According to HSE, P substituting for O (site 3 of 3) in InMoO4F in C2/m (1 in 16) has a calculated widest gap near the Fermi level of 2.191 eV, a calculated gap between filled and empty levels of 2.191 eV, a net spin moment of the cell of 1 μB and a largest spin moment on one atom of 0.462 μB.
At the HISS level, B20 RuSi shows a calculated widest gap near the Fermi level of 0.997 eV and a calculated gap between filled and empty levels of 0.997 eV. As measured, RuSi (P213) has a band gap of 0.26 eV (electrical transport).